Simulation summary

NaC (space group I41/acd)
functional: r2SCAN meta-GGA
mean atomic volume: 18 Å3/atom
observed: volume = 17.13 Å³/atom (diffraction)

Ga₄Al₂P₃As₃ (space group Pm), +3.6% uniaxial strain along [100]
functional: GW (G₀W₀@PBE)
theoretical band-gap energy: 1.5 eV

Ag₂NiAl₄ (space group R3̄m)
functional: r2SCAN meta-GGA
heat of formation: -0.1 eV/atom

Na₂Cd₂PSb (space group R3m)
functional: DFT (PBEsol)
heat of formation: -0.3 eV/atom

Al4Se3S2 (space group C2/m), on the lattice of In4Se3S2
functional: r2SCAN meta-GGA
avg. NN distance r_NN: 2.484 Å
Al-site bond length averaged over the 6 nearest neighbours: 2.811 Å

MgCd₂Te₃ (space group C2), +3% shear strain between [100] and [010]
functional: r2SCAN meta-GGA
average electron effective mass: 0.11 m_0

Ag3Cd (space group Pm-3m), on the lattice of Ag3In
functional: HSE06 hybrid DFT
remark: doubtful
average v_F: 16.14 10⁵ m/s

Rh₄CoAl₅ (space group P4/mmm)
functional: SevenNet-0 (machine-learned potential)
mean atomic volume: 13 Å3/atom

CN (space group Pnnm), at 16 GPa
functional: rSCAN
remark: doubtful: the k-points may have missed a band edge, or a crossing of bands
average electron effective mass: 0.97 m_0

Sc₂Pd₃Ag (space group P4mm), -2% biaxial strain in the (001) plane
functional: DFT-LDA
DOS within ~0.2 eV of E_F: 0.597 states/eV per atom

Ti₂NbMo₃ (space group R3̄m)
functional: DFT (PBEsol)
mean atomic volume: 17 Å3/atom

TaMoAsP (space group Imm2), +1.5% uniaxial strain along [100]
functional: PET-OMat-S (machine-learned potential)
energy difference ΔE with respect to the unstrained lattice: 1.921 meV/atom
uniaxial stress (+ tensile, − compressive): 2.469 GPa

Au₄Cu₃ (space group Immm)
functional: r2SCAN meta-GGA
mean atomic volume: 15 Å3/atom

SrCaMg4O6 (space group C2/m), +1% biaxial strain in the (001) plane
functional: r2SCAN meta-GGA
mean atomic volume: 12 Å3/atom

BaSrLaTaO₆ (space group Cm), -1.5% uniaxial strain along [001]
functional: DFT (PBEsol)
average electron effective mass: 0.84 m_0

CaCuO₂ (space group Cmmm), -3% biaxial strain in the (010) plane
functional: PBEsol+DMFT
largest screened d-shell local moment in the paramagnetic phase: 0.768 μB
largest instantaneous d-shell magnetic moment: 0.911 μB

Mn₄PdPtNi₄ (space group P4/m)
functional: PBEsol+DMFT
largest screened d-shell local moment in the paramagnetic phase: 3.598 μB
largest instantaneous d-shell magnetic moment: 3.746 μB

ZnSnHg₄S₂Se₄ (space group Cm)
functional: DFT (PBEsol)
heat of formation: -0.3 eV/atom

FeSn (space group P6/mmm), on the lattice of FeGe
functional: DFT-LDA
DOS within ~0.2 eV of E_F: 1.004 states/eV per atom
spin polarisation in the vicinity of the Fermi level: -72.06 %
highest spin moment of any atom: 1.095 μB
observed: unstrained FeSn (hexagonal kagome (CoSn type), P6/mmm): ordered moment = 1.85 μB (for Fe, 100 K)

RbGdTe₂ (space group R3̄m)
functional: PET-OMat-S (machine-learned potential)
remark: without LO-TO splitting
highest-frequency Γ mode without LO–TO splitting: 135 cm⁻¹

Mg2Cd5STe6 (space group Cm), +2% uniaxial strain along [010]
functional: r2SCAN meta-GGA
longest Cd–neighbour distance in the first coordination sphere: 2.854 Å
mean transverse strain ε_trans: -0.691 %

YOs2 (space group Fd-3m)
functional: PET-OMat-S (machine-learned potential)
remark: without LO-TO splitting
highest-frequency Γ mode without LO–TO splitting: 210 cm⁻¹

C2H2N2S (space group Pnma)
functional: DFT-LDA
hole effective mass (harmonic mean over directions): 2.953 m_0

Zr₃RuZn₂ (space group I4/mmm), I4/mmm order with 67% unlike pairs
functional: DFT (PBEsol)
DOS within ~0.4 eV of E_F: 0.632 states/eV per atom
Voigt–Reuss–Hill shear modulus: 40.41 GPa
E_VRH: 110.5 GPa
ω_max(Γ) of the simulation cell: 236.3 cm⁻¹
total energy with respect to the P4/mmm-ordered phase: 50.07 meV/atom
Poisson's ratio from the Hill-averaged bulk and shear moduli: 0.368